| Formula | Space group | Case | measured | Theory | Volume [Å³ per atom] |
|---|---|---|---|---|---|
| YPtP | P63/mmc, hexagonal | - | - | r2SCAN+rVV10 | 18.8 |
| MoAl5 | P6322, hexagonal | - | volume = 15.43 Å³/atom (diffraction) | DFT (r2SCAN) | 15.1 |
| L12 Ti3Hg | - | - | volume = 18.07 Å³/atom (diffraction) | DFT (r2SCAN) | 18.0 |
| CsRbBr5Cl | Pmc21, orthorhombic | spin-unpolarized | - | r2SCAN+rVV10 | 34.7 |
| Na2AgBi | Cmcm | - | - | r2SCAN+rVV10 | 26.8 |
| Li2AuN3 | R-3m, rhombohedral | - | - | DFT (r2SCAN) | 11.0 |
| Ca2Ru2Si | Immm, orthorhombic | - | - | DFT (r2SCAN) | 19.9 |
| Li3CoF5 | P3, trigonal | - | - | hybrid DFT (HSE06) | 9.6 |
| K2Zn2AlAs3 | P3m1, trigonal | - | - | DFT (r2SCAN) | 24.8 |
| La3Ge3I2 | C2/m, monoclinic | - | - | r2SCAN+rVV10 | 29.5 |
| Zn2In2S5 | R3m | - | volume = 22.00 Å³/atom (diffraction) | r2SCAN+rVV10 | 21.8 |
| KSn3SbTe5 | R3m | - | - | r2SCAN+rVV10 | 33.4 |
| Cs3Ag3Sb2 | R-3m, rhombohedral | - | - | r2SCAN+rVV10 | 36.2 |
| SrSn4 | Cmcm | - | volume = 28.32 Å³/atom (293 K, diffraction) | DFT (r2SCAN) | 29.0 |
| CaAu2Al | P63/mmc, hexagonal | - | - | DFT (PBE) | 21.2 |
| WC | P63/mmc, hexagonal | - | WC (P-6m2): volume = 10.38 Å³/atom (300 K, diffraction) | DFT (r2SCAN) | 10.3 |
| Zn2SeS | P-4m2, tetragonal | - | - | hybrid DFT (HSE06) | 21.5 |
| CdTe | - | - | volume = 34.01 Å³/atom (diffraction) | r2SCAN+rVV10 | 34.6 |
| Sr2NiTiO6 | Fm-3m, cubic | - | - | r2SCAN+rVV10 | 11.0 |
| BiTaOF6 | Pnma, orthorhombic | - | - | DFT (r2SCAN) | 14.2 |
| BaAl2Ge2O8 | R-3 | - | BaAl2Ge2O8 (C2/c): volume = 15.11 Å³/atom (diffraction) | DFT (r2SCAN) | 12.9 |
| LaYTe | I4/mmm, tetragonal | - | - | DFT (PBE) | 30.5 |
| Rb3NaGe4 | Cmcm | - | - | DFT (r2SCAN) | 33.2 |
| K2AsP2 | Fmmm | - | - | r2SCAN+rVV10 | 28.9 |